{"formula": "Pb4SnS3Se2", "sg": "I4/mmm", "case": "+1.2% biaxial strain in the (110) plane", "xc": "MACE-MPA-0 (machine-learned potential)", "volume [Å³/atom]": 28.7}
{"formula": "Cu3 Ir1", "sg": "C2/m, monoclinic", "xc": "SCAN+rVV10", "density of states within about 0.2 eV of the Fermi level [states/eV per atom]": 0.632, "mean Fermi velocity [10⁵ m/s]": 4.134}
{"formula": "Co5 Fe2 Ni5", "sg": "C2/m, monoclinic", "case": "-1% biaxial strain in the (010) plane", "xc": "PBEsol+DMFT", "computed band gap [eV]": 0.00}
{"formula": "Ge2 Li4 O1 S5", "sg": "Cm, monoclinic", "xc": "PBEsol", "volume [Å³/atom]": 17.8}
{"formula": "Al4 In1 P4 Sb1", "sg": "R3m, rhombohedral", "case": "+1% biaxial strain in the (0001) plane", "xc": "r2SCAN-L", "hole mass (harmonic mean over directions) [m_e]": 0.307, "energy relative to the unstrained cell [meV/atom]": 2.175, "mean in-plane stress, positive in tension [GPa]": 1.558}
{"formula": "H1 N1 Zr1", "sg": "P4₂/mmc, tetragonal", "xc": "r²SCAN", "density of states within about 0.4 eV of the Fermi level [states/eV per atom]": 0.116, "energy relative to the F-43m order [meV/atom]": 270.0}
{"formula": "C₄H₉NO₄Te", "sg": "Pc, monoclinic", "xc": "r2SCAN+D4", "volume [Å³/atom]": 10.3}
{"formula": "Cd4 S1 Se2 Te1", "sg": "P4̄m2, tetragonal", "xc": "mBEEF", "hole mass (harmonic mean over directions) [m_e]": 0.294}
{"formula": "Ba2 Ge1 Pt4 Sb3", "sg": "P4̄m2, tetragonal", "case": "+2.4% biaxial strain in the (110) plane", "xc": "PBEsol", "energy relative to the unstrained cell [meV/atom]": 9.096, "mean in-plane stress, positive in tension [GPa]": 2.591}
{"formula": "Ni1 Pt5 Zn4", "sg": "P4/mmm, tetragonal", "xc": "PBEsol", "density of states within about 0.2 eV of the Fermi level [states/eV per atom]": 0.548, "spin polarisation near the Fermi level [%]": -35.95, "largest spin moment on one atom [μB]": 0.578}
{"formula": "Ga", "sg": "R-3m", "xc": "BEEF-vdW", "remark": "doubtful", "mean Fermi velocity [10⁵ m/s]": 11.55}
{"formula": "Al1 As2 Ga1", "sg": "R3m, rhombohedral", "xc": "PET-MAD-S 1.6 (machine-learned potential)", "volume [Å³/atom]": 22.9}
{"formula": "Lu1 Nb2 Sc1 Si2", "sg": "P2₁/m, monoclinic", "xc": "r²SCAN", "remark": "doubtful: the cells may differ in a second way, such as a distortion that only some of them made, so their differences needn't come from the stated change", "energy relative to the P4mm order [meV/atom]": -4.463}
{"formula": "Ca1 Cu4 Sb12", "sg": "Im3̄, cubic", "xc": "PBEsol", "density [g/cm³]": 7.049, "mean distance to the nearest neighbour [Å]": 2.699, "lattice constant a [Å]": 9.386, "mean distance from the Cu site to its 6 nearest neighbours [Å]": 2.647}
{"formula": "Ca2Sc3Se6", "sg": "C2/m", "case": "on the lattice of Ca2Sc3S6", "xc": "HISS", "density of states within about 0.4 eV of the Fermi level [states/eV per atom]": 0.210}
{"formula": "As2 Cd1 Co1 Mg1 O8", "sg": "P1, triclinic", "case": "-0.8% biaxial strain in the (001) plane", "xc": "PBEsol", "remark": "doubtful", "hole mass (harmonic mean over directions) [m_e]": 4.899}
{"formula": "Cu1 In2 V1", "sg": "P4/mmm, tetragonal", "xc": "r²SCAN", "density of states within about 0.2 eV of the Fermi level [states/eV per atom]": 0.386, "mean Fermi velocity [10⁵ m/s]": 3.983, "shear modulus (Hill average) [GPa]": 57.86, "Young's modulus (Hill average) [GPa]": 148.9, "elastic constant C11 [GPa]": 188.5, "elastic constant C12 [GPa]": 70.43}
{"formula": "PbCO₃ (lead(II) carbonate)", "sg": "Pmmn, orthorhombic", "experiment": "PbCO3 (cerussite, Pnma): formation enthalpy = -699.2 kJ/mol (298.15 K)", "xc": "r2SCAN+rVV10", "energy of formation [eV/atom]": -1.49}
{"formula": "C₂H₆Zn", "sg": "P2₁/c, monoclinic", "case": "at 4 GPa", "experiment": "C2H6Zn (P21/c): a = 7.457 Å (single crystal, 150 K, single-crystal X-ray diffraction, on the paper's own axes)", "xc": "HSE06+D3", "lattice constant a [Å]": 3.592, "lattice constant b [Å]": 6.459, "lattice constant c [Å]": 6.827, "density [g/cm³]": 2.276, "mean distance to the nearest neighbour [Å]": 1.183, "shortest distance from Zn to its first shell of neighbours [Å]": 1.928}
{"formula": "Au3 Ti2", "sg": "Cmcm, orthorhombic", "case": "on the lattice of Ti2Pd3", "xc": "HSE06", "density of states within about 0.2 eV of the Fermi level [states/eV per atom]": 0.322, "spin polarisation near the Fermi level [%]": 23.58, "largest spin moment on one atom [μB]": 0.802}
{"formula": "As1 Ba1 F1 Zn1", "sg": "P4/nmm, tetragonal", "experiment": "a = 4.235, c = 9.543 Å (powder XRD)", "xc": "r²SCAN", "density [g/cm³]": 5.753, "mean distance to the nearest neighbour [Å]": 2.607, "lattice constant a [Å]": 4.232, "lattice constant c [Å]": 9.559, "mean distance from the Zn site to its 8 nearest neighbours [Å]": 2.788}
{"formula": "B4 Ca2 Ga1 O14 Sc3", "sg": "R3, rhombohedral", "case": "on the lattice of Ca2Al3GaB4O14", "xc": "PBEsol", "computed smallest direct gap [eV]": 4.973}
{"formula": "Pd1 Ta6 V2", "sg": "Immm, orthorhombic", "case": "+1.5% uniaxial strain along [010]", "xc": "r²SCAN", "longest distance from Ta to its first shell of neighbours [Å]": 3.297, "mean transverse strain [%]": -0.485}
{"formula": "Pt1 Rh2 Sc3", "sg": "P4/mmm, tetragonal", "case": "-3% biaxial strain in the (001) plane", "xc": "HISS", "volume [Å³/atom]": 16.8}